Computed values

When V substituting for Mn in L12 MnNi3 (Pm-3m) (1 in 8) is calculated with optPBE-vdW, the DOS within ~0.4 eV of EF is 1.049 states/eV per atom, the spin polarization near EF is 9.77 % and the maximum site-projected spin moment is 3.274 Bohr magnetons.
We ran DFT-r2SCAN on Ni on the Co site (Ni_Co) (14-fold site) in triclinic Ru2RhCo2Al5 intermetallic (P1) (on 1 of 6 sublattice sites) and found that its DOS within ~0.4 eV of EF is 0.359 states/eV per atom.
We ran DFT-HSE06 on monoclinic Ca2PdPtIn intermetallic (C2) and found that its DOS within ~0.4 eV of EF is 0.309 states/eV per atom and its excess enthalpy over a mechanical mixture of C2/c Ca2Pt2In and C2/c Ca2Pd2In is -1.859 meV atom⁻¹.
When a neutral Al vacancy (V_Al) (site 2 of 2) in monoclinic hafnium titanium aluminum carbide (Hf4Ti2Al3C3) (C2/c) (24-atom simulation cell) is calculated with DFT-HSE06, the DOS within ~0.4 eV of EF is 0.351 states/eV per atom.
When P substituting for Se (3-fold site) in Ti4MnSe8 (R-3m) (1 in 16) is calculated with DFT-PBEsol, the DOS within ~0.4 eV of EF is 0.491 states/eV per atom, the spin polarization near EF is 0.56 %, the net spin magnetic moment per cell is 8.83 Bohr magnetons and the maximum site-projected spin moment is 4.005 Bohr magnetons.
When a neutral vanadium vacancy (Vac_V) in monoclinic vanadium niobium oxide (VNbO4) (C2/c) (24-atom simulation cell) is calculated with DFT-PBEsol, the DOS within ~0.4 eV of EF is 0.378 states/eV per atom, the spin polarization near EF is 66.22 %, the net spin magnetic moment per cell is 2.991 Bohr magnetons and the maximum site-projected spin moment is 0.713 Bohr magnetons.
We ran optB86b-vdW on cubic nickel gold carbide (Ni3AuC) (Pm-3m) and found that its DOS within ~0.4 eV of EF is 0.883 states/eV per atom, its spin polarization near EF is -2.83 % and its maximum site-projected spin moment is 0.060 Bohr magnetons.
When Sr on the La site (Sr_La) (7-fold site) in rhombohedral La4Ni3Pb4 intermetallic (R3) (on 1 of 12 sublattice sites) is calculated with vdW-DF-cx, the DOS within ~0.4 eV of EF is 0.756 states/eV per atom.
We ran SCAN+rVV10 on Nb substituting for Pt in PtCu3 (Pm-3m) (1 in 8) (remark: doubtful: the average over energy may be far from the value at the Fermi level itself, and can even change the other way) and found that its DOS within ~0.4 eV of EF is 0.445 states/eV per atom.
We ran DFT-PBEsol on Ir on a lattice site (Ir_Fe) in hcp Fe (on 1 of 36 sublattice sites) (remark: doubtful) and found that its DOS within ~0.4 eV of EF is 1.228 states/eV per atom, its spin polarization near EF is 0.36 % and its maximum site-projected spin moment is 0.847 Bohr magnetons.
We ran DFT-HSE06 on Si on the Ga site (Si_Ga) in orthorhombic Hf3Co3Ga intermetallic (Cmcm) (on 1 of 6 sublattice sites) and found that its DOS within ~0.4 eV of EF is 0.540 states/eV per atom.
We ran BLYP on Pd on the Cu site (Pd_Cu) in cubic TaRhCu4 intermetallic (F-43m) (25% Pd-doped) and found that its DOS within ~0.4 eV of EF is 0.596 states/eV per atom.
We ran HISS on B on the C site (B_C) in rhombohedral Zr8C3N4O (R-3m) (on 1 of 6 sublattice sites) and found that its DOS within ~0.4 eV of EF is 0.205 states/eV per atom.
We ran TM on Pb on the Zr site (Pb_Zr) (site 2 of 2) in orthorhombic Zr3SiO (Cmcm) (8.33% Pb-doped) and found that its DOS within ~0.4 eV of EF is 0.509 states/eV per atom.
When a neutral Cu interstitial in In5GaP2Sb4 (Cm) (24-atom cell) is calculated with DFT-PBEsol (remark: doubtful: it relaxed to a cell whose proportions differ from the given one's by over 8%), the DOS within ~0.4 eV of EF is 0.166 states/eV per atom.
We ran r2SCAN+D3(BJ) on Sb on the Hf site (Sb_Hf) in monoclinic TiHf2Se4Te2 (C2/m) (on 1 of 6 sublattice sites) and found that its DOS within ~0.4 eV of EF is 0.251 states/eV per atom.
We ran DFT-HSE06 on Ga on the In site (Ga_In) in orthorhombic Mg2Ag3In intermetallic (Cmmm) (25% Ga-doped) and found that its DOS within ~0.4 eV of EF is 0.224 states/eV per atom.
When Ti on the Y site (Ti_Y) in trigonal YNiIn intermetallic (P31m) (on 1 of 9 sublattice sites) is calculated with HSE03, the DOS within ~0.4 eV of EF is 0.551 states/eV per atom.
We ran r2SCAN+rVV10 on a neutral N interstitial in Ca2Ni3CuSi2 (P3m1) (32-atom cell) and found that its DOS within ~0.4 eV of EF is 0.459 states/eV per atom.
When a neutral Al antisite on the N site (Al_N) in trigonal yttrium aluminum nitride (Y9Al3N2) (P-3m1) (28-atom simulation cell) is calculated with r2SCAN+SOC, the DOS within ~0.4 eV of EF is 0.650 states/eV per atom.
When Pt substituting for Al in Ti2AlN (P63/mmc) (25% Pt) is calculated with DFT-r2SCAN, the DOS within ~0.4 eV of EF is 0.462 states/eV per atom.
We ran MS-PBEl on hexagonal ScAg3Zn2 intermetallic (P63/mmc) and found that its DOS within ~0.4 eV of EF is 0.471 states/eV per atom.
We ran DFT-r2SCAN on orthorhombic Fe5Sb3As (Imm2) and found that its DOS within ~0.4 eV of EF is 0.705 states/eV per atom, its spin polarization near EF is -38.60 %, its maximum site-projected spin moment is 2.832 Bohr magnetons and its excess enthalpy over a mechanical mixture of Imm2 Fe5Sb4 and Imm2 Fe5As4 is 22.63 meV atom⁻¹.
We ran DFT-PBEsol on orthorhombic iron boride (FeB) (Cmcm) and found that its DOS within ~0.4 eV of EF is 0.787 states/eV per atom, its spin polarization near EF is -51.40 %, its VRH shear modulus G is 153.8 GPa, its Hill-averaged Young's modulus is 394.8 GPa, its maximum site-projected spin moment is 1.176 Bohr magnetons and its ν (Hill average) is 0.284. In the lab, FeB (Pnma) shows an ordered moment of 1.1 μB (for Fe, 4 K, magnetisation) and a Poisson's ratio of 0.15. In the lab, FeB (orthorhombic, Pnma) shows a Young's modulus of 600 GPa.